DFT results

r2SCAN0 run on niningerite (MgS) finished: calculated least direct gap = 6.17 eV
r2SCAN0 run on EuSe₂ [I4/mcm] (remark: in its own antiferromagnetic order) finished: magnetic moment = 0.0 μB per atom; vs experiment: saturation moment per atom = 2.333 μB (tetragonal, single crystal, in a saturating field, 2 K, isothermal magnetisation)
revPBE run on Na₂O₂ [P6̄2m] finished: formation energy = -0.9 eV per atom; vs experiment: formation enthalpy = -510.9 kJ/mol (298 K)
r2SCAN+D4, Reuss's bound, as under hydrostatic pressure run on reedmergnerite (NaSi₃BO₈) finished: bulk modulus = 72 GPa; vs experiment: bulk modulus = 69.8 GPa (triclinic feldspar, B ordered in T1o, single crystal, 300 K, high-pressure single-crystal X-ray diffraction)
revPBE run on YbVO₄ [I4₁/amd] finished: lattice constant a = 7.214 Å, lattice constant c = 6.338 Å; vs experiment: a = 7.034, c = 6.243 Å (tetragonal)
HSEsol run on BaMn₂Sb₂ [I4/mmm] finished: calculated least direct gap = 0.99 eV; vs experiment: band gap = 0.41 eV (tetragonal ThCr2Si2-type, four-probe electrical resistivity)
rev-vdW-DF2 run on beta-GeS₂ [P2₁/c] finished: volume = 26 Å³ per atom; vs experiment: volume = 25.78 Å³/atom (diffraction)
DFT-PBEsol run on α-SrTa₂O₆ finished: formation energy = -3.1 eV per atom
DFT-HSE06 run on ilmenite NiTiO₃ (remark: the highest of several in any direction) finished: LO phonon at Γ = 794 cm⁻¹
DFT-r2SCAN run on cubic LiI finished: calculated band gap = 5.0 eV; vs experiment: band gap = 6.1 eV (NaCl structure)
LAK, Reuss's bound, as under hydrostatic pressure run on marcasite-type FeSe₂ [Pnnm] finished: bulk modulus = 56 GPa; vs experiment: bulk modulus = 114.1 GPa (marcasite type (ferroselite), single crystal, 298 K, third-order Birch-Murnaghan fit, pressure derivative fixed at 4.6, X-ray diffraction under pressure)
HSE06+D3 run on LiCaAlF₆ [P3̄1c] finished: calculated band gap = 10.3 eV; vs experiment: optical gap = 11.07 eV (VUV absorption edge at 112 nm)